Simulation summary

compound & symmetry & case & theory & remark & result & lab value \\
\hline
ordered Ge0.75Sn0.25 & P-3m1, trigonal & (10-10) face, 10.8 Å film, hydrogen-capped & MACE-MPA-0 (machine-learned potential) & - & surface energy relative to the bulk and H2 molecules 0.255 J/m² & - \\
wurtzite ZnTe & P63mc & - & GGA-PBE & - & energy of formation -0.46 eV/atom & ZnTe (F-43m): formation enthalpy -28.1 kcal/mol (298 K) \\
beta1-trinickel silicide & - & - & TPSS & doubtful & density of states within about 0.4 eV of the Fermi level 0.532 states/eV per atom & - \\
r-BN & R3m & neutral B vacancy, 50-atom cell, N-rich & rVV10 & - & defect formation energy 7.16 eV & - \\
GeBiSbTe4 & R3m, rhombohedral & - & r²SCAN+rVV10 & doubtful & mean electron mass 0.24 m_e & - \\
ordered Sn0.25Si0.5Ge0.25O2 & C2, monoclinic & - & GGA-PBEsol & - & hole mass (harmonic mean over directions) 3.400 m_e; shear modulus (Hill average) 21.51 GPa; Young's modulus (Hill average) 42.31 GPa; highest zone-centre vibration of the computed cell 1073 cm⁻¹; energy of mixing from SiGeO4 and SnSiO4 in the C2221 structure 0.734 meV/atom; longitudinal speed of sound in a polycrystal 3.537 km/s & - \\
MoSnS4 & P-6m2, hexagonal & Bi atom occupying a Sn lattice site, 1 in 4 & r²SCAN+D3(BJ) & - & lattice constant a 3.393 Å; lattice constant c 12.22 Å; mean distance from the doped site to its 6 nearest neighbours 2.649 Å; change in volume per atom 1.351 % & - \\
Sb2Se2Te & R3m, rhombohedral & Bi atom occupying a Te lattice site, 14.3% Bi & r²SCAN+D3(BJ) & - & lattice constant a 4.106 Å; lattice constant c 29.64 Å; mean distance from the doped site to its 3 nearest neighbours 2.992 Å; change in volume per atom 0.213 % & - \\
TaNbWSe2S4 & Cm, monoclinic & - & r²SCAN+D3(BJ)-ATM & doubtful: the average over energy may be far from the value at the Fermi level itself, and can even change the other way & density of states within about 0.4 eV of the Fermi level 0.345 states/eV per atom & - \\
HfZrC2 & P-6m2 & (11-20) surface, 6.7 Å film & PW91 & doubtful: it includes the strain energy of another functional's geometry & surface energy 3.31 J/m2 & - \\
MoN (molybdenum mononitride) & P3m1, trigonal & neutral Mo vacancy, 36-atom cell, Mo-rich & GGA-PBEsol & - & defect formation energy -0.59 eV & - \\
2H-tungsten(IV) telluride & P63/mmc, hexagonal & two-dimensional (2D) nanosheet, 4 layers & rev-vdW-DF2 & - & ionization energy 4.84 eV & - \\
ordered AlP0.2As0.6Sb0.2 & R3m, rhombohedral & (11-20) face, 6.1 Å film & PET-MAD-S 1.6+D3(BJ) (machine-learned potential) & - & surface energy 0.94 J/m2 & - \\
CaMgSi (calcium magnesium silicide) & Pnma, orthorhombic & (001) face, 12.4 Å film & PET-OMat-S (machine-learned potential) & - & surface energy 0.82 J/m2 & - \\
NiTi2 & - & (111)-cut slab, about 10 Å thick, with Ta for the outermost Ti & GGA-PBE & - & work function 3.49 eV & - \\
TaNbP4 & Cm & - & GGA-PBE & without LO-TO splitting & top optical phonon 435 cm-1 & - \\
B20 nickel monosilicide & P213, cubic & (001) face, 6.7 Å film & SevenNet-0 (machine-learned potential) & - & surface energy 0.70 J/m2 & - \\
CSi7 & P1, triclinic & neutral antisite Si on the C sublattice, under -0.75% of biaxial strain in the (001) plane (on the ordered crystal's own axes), 32-atom cell & GFN1-xTB (tight binding) & - & density of states within about 0.4 eV of the Fermi level 0.108 states/eV per atom & - \\
TiVSe2Te2 & Pm, monoclinic & - & DFT-LDA & - & density of states within about 0.2 eV of the Fermi level 0.682 states/eV per atom; spin polarisation near the Fermi level 30.56 %; largest spin moment on one atom 0.796 μB & - \\
RuIr2 & P-3m1, trigonal & (0001) face, 20.1 Å film & PET-OMat-S (machine-learned potential) & - & surface energy 2.01 J/m2 & - \\
TiSi (titanium monosilicide) & - & (100)-cut slab, about 7 Å thick & GGA-PBE & - & work function 3.89 eV & - \\
H4MnO2Cl2 & C2/m, monoclinic & - & GGA-PBEsol & not the ground state & lattice constant a 7.557 Å; lattice constant b 8.509 Å; lattice constant c 3.673 Å & a = 7.406, b = 8.803, c = 3.688 Å (298 K, X-ray powder diffraction, on the paper's own axes) \\
Te6O11Br2 & Cmcm & Al substituting for Te (3-fold site), 1 in 12 & PBE+D3(BJ) & - & substitution energy -2.10 eV & - \\
NbCo2Al & P4/mmm, tetragonal & (110) face, 5.9 Å film & DFT-LDA & - & work function 4.27 eV & - \\
RuIr3O8 & Cmmm, orthorhombic & (100) face, 9.5 Å film & GGA-PBEsol & - & surface energy 1.61 J/m2 & - \\
Tl6TeO6 & R-3 & (0001) surface, 11.2 Å film & GGA-PBE & - & mean distance to the nearest neighbour 2.165 Å; distance between the film's outermost nuclei 11.69 Å; shortest distance between two atoms 1.957 Å & - \\
Li3AgCl3Br & I4mm & - & HSE06@PBE & - & theoretical smallest direct gap 4.782 eV & - \\
RbO & Immm & (100) surface, 6.2 Å film & GGA-PBEsol & - & theoretical smallest direct gap 0.786 eV & - \\
rock-salt TiN & Fm-3m & (110) surface, 10.5 Å film & GGA-PBE & - & surface energy 2.66 J/m2 & - \\
sulphotsumoite (Bi3Te2S) & - & neutral S self-interstitial, 36-atom cell, from the pure elements & SevenNet-0+D3(BJ) (machine-learned potential) & - & defect formation energy 0.29 eV & - \\
V2TaMoC4 & C2/m, monoclinic & (010) face, 6.0 Å film & GGA-PBEsol & - & theoretical band gap 0.00 eV & - \\
rutile VO2 & P42/mnm & (100) surface, 6.8 Å film & GGA-PBEsol & - & work function 5.68 eV & VO2 (P21/c): work function 4.81 eV \\